Computed values

Calculations on trigonal Te in #152 with MACE-MPA-0 (machine-learned potential) (remark: doubtful: it relaxed to a cell whose proportions differ from the given one's by over 8%) yield a cell volume per atom of 32.6 Å^3/atom. Experiment gives it a volume of 33.94 Å³/atom (diffraction).